Simulation summary

PBE run on LaHf2TaN5 (Cmcm, orthorhombic) finished: mean atomic volume = 12.9 A^3/atom
PBE run on YCuP2 (P4/nmm, tetragonal) finished: formation energy from the elements = -0.90 eV per atom
r2SCAN run on Pb4Cu3MnO12 (R3, rhombohedral) finished: calculated E_gap = 0.51 eV
the RPA on the volume (on PBEsol's orbitals) run on B1 TlCl finished: V_0 (RPA) = 33.34 A^3/atom; vs experiment: TlCl (Pm-3m): volume 29.68 Å³/atom (diffraction)